Computed values

formula & symmetry & case & method & remark & result & measured \\
\hline
Cd3In2SiO8 & Cm & - & MACE-MPA-0 (machine-learned potential) & - & lowest zone-center optical phonon frequency (negative if imaginary) 32.26 cm⁻¹ & - \\
Ag4PdNiSn2 & P-4m2 & - & TPSS & doubtful: it includes the strain energy of another functional's geometry & ΔE_f -0.13 eV/atom & - \\
ZrVSe4 & Pc & biaxially strained by -3.6% in the (001) plane & SevenNet-0 (machine-learned potential) & - & mean atomic volume 21.1 A^3/atom & - \\
K2ReI6 & Fm-3m & - & DFT (PBE) & not the ground state & compression modulus 9 GPa & - \\
ordered Sn0.125Ge0.625Si0.25 & P3m1 & - & PET-OMat-S (machine-learned potential) & - & mean atomic volume 24.3 A^3/atom & - \\
2H-AlN & - & - & DFT (PBEsol) & - & mean atomic volume 10.5 A^3/atom & volume 10.43 Å³/atom (diffraction) \\
Al6N5As & P3m1 & - & DFT (PBEsol) & - & ΔE_f -1.16 eV/atom & - \\
Ba5SnO6 & - & free-standing 2D crystal, fixed Pb5SnO6 cell & HSE06@PBE & doubtful & electron affinity 1.34 eV & - \\
Cu15Al4 & P4/mmm & -2% biaxial strain in the (001) plane & DFT (PBE) & - & mean atomic volume 12.6 A^3/atom & - \\
MnCoCl2Br2 & C2/m & - & rVV10 & not the ground state & crystallographic density D_x 3.956 g/cm3; average nearest-neighbour interatomic distance 2.544 angstrom; a-axis lattice constant 12.21 angstrom; length of lattice vector b 3.718 angstrom; length of lattice vector c 6.437 angstrom; angle between the a and c axes of the conventional cell 97.97 ° & - \\
HfVN2 & P-6m2 & - & MS2 & doubtful: it includes the strain energy of another functional's geometry & ΔE_f -1.27 eV/atom & - \\
In2O3 & R-3c & fixed Ti2O3 cell & DFT (PBEsol) & - & average nearest-neighbour interatomic distance 1.969 angstrom; ⟨d_NN⟩ (In site, 6-fold coordination) 2.038 angstrom & - \\
Ru4Ir3 & R-3m & - & PET-OMat-S (machine-learned potential) & - & elastic stiffness constant C44 179.8 GPa; Voigt-Reuss-Hill Poisson ratio ν_VRH 0.233; longitudinal acoustic velocity (polycrystalline average) 5.949 km s⁻¹; polycrystalline transverse sound velocity 3.508 km s⁻¹; θ_D from elastic constants 479.1 K & - \\
IrTe2 & C2/m & (001) biaxial strain, ε_∥ = +2%, ε_⊥ = 0 & DFT (r2SCAN) & - & average DOS within approximately ±0.2 eV of the Fermi level 0.208 states/eV per atom; strain energy E_s 15.61 meV per atom; ⟨σ_∥⟩ (tension positive) 4.945 GPa & - \\
Zr6CN3 & R3 & biaxially strained by -1.5% in the (0001) plane & PET-MAD-S 1.6 (machine-learned potential) & - & strain energy E_s 7.499 meV per atom; ⟨σ_∥⟩ (tension positive) -5.557 GPa & - \\
BaCuP & P63/mmc & - & PET-OMat-S (machine-learned potential) & - & ΔE_f -0.74 eV/atom & - \\
TiSn2SiO8 & P3m1 & - & PW91 & doubtful: it includes the strain energy of another functional's geometry & ΔE_f -1.88 eV/atom & - \\
In4Ga3As3Sb4 & Cm & - & mBJ & - & harmonic average of the effective mass of holes over crystal directions 0.090 m0 & - \\
NbSnS4 & P-6m2 & - & rVV10 & - & average DOS within approximately ±0.2 eV of the Fermi level 0.681 states/eV per atom & - \\
BC8 Sn & - & - & DFT (PBE) & - & mean atomic volume 33.3 A^3/atom & Sn (I41/amd): volume 27.05 Å³/atom (diffraction) \\
ScSbSeTe2 & - & sheet & HSE03 & doubtful & electron affinity 3.49 eV & - \\
ordered Cd0.5Zn0.5Se0.5Te0.5 & R3m & - & DFT (PBEsol) & - & lowest zone-center optical phonon frequency (negative if imaginary) 35.47 cm⁻¹ & - \\
Sb2SeTe2 & - & free-standing 2D crystal, strained +1.2% along both in-plane axes & DFT (r2SCAN) & - & harmonic average of the effective mass of holes over crystal directions 0.439 m0; strain energy E_s 2.418 meV per atom; average in-plane stress (tensile positive) 1.025 N/m & - \\
LaScB2O6 & R-3 & +1.5% uniaxial strain along [11-20] & DFT (r2SCAN) & - & length of lattice vector c 16.41 angstrom; crystallographic density D_x 4.215 g/cm3; average nearest-neighbour interatomic distance 1.561 angstrom; shortest Sc–neighbor distance in the first coordination shell 2.106 angstrom; longest Sc–X distance (X = first-shell neighbor) 2.125 angstrom; mean ε_trans -0.594 % & - \\
NiAgAl2 & R3m & biaxially strained by +3% in the (0001) plane & MACE-MPA-0 (machine-learned potential) & - & strain energy E_s 12.68 meV per atom; ⟨σ_∥⟩ (tension positive) 4.194 GPa & - \\
Rb3Mn2O4 & Cmcm & - & PBE+U & - & a-axis lattice constant 6.449 angstrom; length of lattice vector b 10.40 angstrom; length of lattice vector c 11.05 angstrom & - \\
Rb3Cl2I & P-6m2 & - & DFT (LDA) & - & harmonic average of the effective mass of holes over crystal directions 1.196 m0; polycrystalline shear modulus in the Voigt-Reuss-Hill approximation 7.54 GPa; Hill-averaged Young's modulus 19.92 GPa; elastic stiffness constant C11 23.46 GPa; elastic stiffness constant C12 15.16 GPa & - \\
InGaPAs & R3m & -2% biaxial strain in the (0001) plane & DFT (PBE) & - & a-axis lattice constant 4.058 angstrom; length of lattice vector c 20.48 angstrom; crystallographic density D_x 4.953 g/cm3; average nearest-neighbour interatomic distance 2.442 angstrom; shortest Ga–neighbor distance in the first coordination shell 2.377 angstrom; longest Ga–X distance (X = first-shell neighbor) 2.488 angstrom & - \\
Sc5AlN6 & C2/m & uniaxial [100] strain of +0.5% & DFT (PBE) & - & mean atomic volume 11.1 A^3/atom & - \\
Pb2TiMoO6 & Fm-3m & - & DFT (r2SCAN) & doubtful & largest on-site spin moment 1.418 μB & - \\
Ta3S2 & Aem2 & biaxially strained by -3% in the (100) plane & DFT (PBE) & - & strain energy E_s 28.40 meV per atom; ⟨σ_∥⟩ (tension positive) -8.771 GPa & - \\
Tl5HgVO6 & P-31c & - & PBE+U & - & largest on-site spin moment 0.000 μB & - \\